Within r²SCAN, the Sc<sub>2</sub>Ba<sub>2</sub>O<sub>5</sub>(110) surface (Ima2) (remark: may be polar) is found to have a surface energy γ of 1.57 J m⁻².

Within G0W0 with the Bethe-Salpeter equation (from r²SCAN), HfMgO<sub>3</sub> (R3c) is found to have a calculated optical bandgap at the G0W0/BSE level of 7.00 eV, a lowest direct exciton energy (G0W0+BSE) of 7.02 eV and a calculated exciton binding energy included in the optical gap of 0.67 eV.

ilmenite-type TiMgO<sub>3</sub> was studied in r²SCAN+rVV10, where its magnetic moment equals 0.00 Bohr magnetons per atom.

Within r²SCAN, V (Pm-3n) (no spin) is found to have a cell volume per atom of 13.5 A^3/atom. Experiment gives V (Im-3m) a volume of 13.86 Å³/atom (diffraction).